Computed values

| compound | symmetry | case | functional | magnetic moment per atom [μB per atom] | experiment |
|---|---|---|---|---|---|
| Cr2SeTe | P4mm | +0.8% uniaxial strain along [100] | PBEsol | 0.18 | - |
| Mn2NiGaN | P4/mmm | +5.4% shear strain between [001] and [100] | PW91 | 0.65 | - |
| bcc Fe | - | started as Fmmm | PBE | 2.17 | saturation moment per atom 2.2 μB (bcc) |
| EuMg2Sb2 | P-3m1 | at 6 GPa | r²SCAN | 1.40 | EuMg2Sb2 (trigonal CaAl2Si2-type, P-3m1) at ambient pressure: saturation moment per atom 1.4 μB (single crystal, in a saturating field, 1.8 K, isothermal magnetization up to 5.5 T) |